Calculated properties

Hf-Zr-Rh compound Hf₂Zr₃Rh₃ (space group Immm, #71), (100)-oriented surface, thickness t = 8.5 Å / HSEsol / calculated energy gap 0.00 eV
Ga₂SeS (space group R-3m, #166), neutral S vacancy (VS), supercell of 32 atoms / r²SCAN+D3(BJ) / average outward relaxation of the first-neighbor shell around the defect -0.138 angstrom / maximum host-atom displacement 0.138 angstrom
Ta-W-Mo compound TaW₅Mo₃ (space group P-1, #2), substitutional Hf on the Ta site (HfTa), substitution level 1/4 / r²SCAN / DOS within ~0.4 eV of E_F 0.410 states/eV per atom
BaInTaO5, (110) film, about 11 Å thick (on the ordered crystal's own axes), with Ca for the outermost Ba / HSE06 / EA 3.15 eV
(010)-oriented GeSi₃C₃Sn surface (space group Amm2, #38), thickness t = 13.8 Å / HISS (remark: doubtful: it includes the strain energy of another functional's geometry) / surface energy 1.82 J/m2
Ta-Cu-Co-Al compound Ta₂CuCo₃Al₃ (space group Amm2, #38) / r²SCAN (remark: doubtful: the cell and its end members may not have kept one structure) / energy of mixing ΔE_mix (reference states: CuCoAl and TaCoAl, both in space group P-62m) 14.14 meV per atom
Sr₃Ca₂Sb₃ (strontium calcium antimonide) (space group P6₃/mcm, #193), neutral Sr-on-Ca antisite (SrCa), 32-atom supercell, elemental reference states / PBEsol / formation energy E_f -0.01 eV
Ti₂PdN (titanium palladium nitride) (space group R-3m, #166), (11-20)-oriented surface, thickness t = 4.4 Å / PBEsol / work function Φ 3.72 eV
La2Pt3SnSi4 (space group P-4m2), neutral Pt vacancy (5-fold site), 30-atom cell, from the pure elements / PBEsol (remark: doubtful) / formation energy E_f 2.00 eV
SrPd₄Si (strontium palladium silicide) (space group Pmma, #51), neutral native Sr interstitial (Srᵢ), supercell of 24 atoms / PBEsol / DOS within ~0.4 eV of E_F 0.404 states/eV per atom
Ti₆Al₂N (titanium aluminum nitride) (space group P-3m1, #164), substitutional Ge on the Al site (GeAl), substitution level 1/6 / HSE06 / substitution energy -0.58 eV
LuMn₂Ge₂ (lutetium manganese germanide) (space group I4/mmm, #139), (100)-oriented surface, thickness t = 5.8 Å / HSE06 / DOS within ~0.2 eV of E_F 0.441 states/eV per atom / spin polarisation in the vicinity of the Fermi level 8.70 % / maximum spin magnetic moment on a single atom 3.768 Bohr magnetons
Sb₂SSe₂ (space group R3m, #160) / HSE03 / calculated energy gap 0.70 eV; vs experiment: Sb2SSe2 (alloy, Pnma): band gap = 1.25 eV (nanostructure, optical absorption)
Pd-Ni-Zn compound Pd₂NiZn (space group Fm-3m, #225) / r²SCAN+rVV10 / DOS within ~0.4 eV of E_F 0.743 states/eV per atom / spin polarisation in the vicinity of the Fermi level -71.10 % / maximum spin magnetic moment on a single atom 0.821 Bohr magnetons
CuGeO₃ (copper germanate) (space group P2₁/c, #14), (010)-oriented surface, thickness t = 6.8 Å / HISS / net spin moment 0.20 μB per atom
CrIr2 (space group Cmcm) / PBEsol / DOS within ~0.2 eV of E_F 0.699 states/eV per atom / arithmetic mean of the Voigt and Reuss shear moduli 208.5 GPa / E_VRH 523.9 GPa / ν_H 0.257 / v_L (polycrystal) 5.881 km/s / transverse acoustic velocity v_T in polycrystalline form 3.366 km/s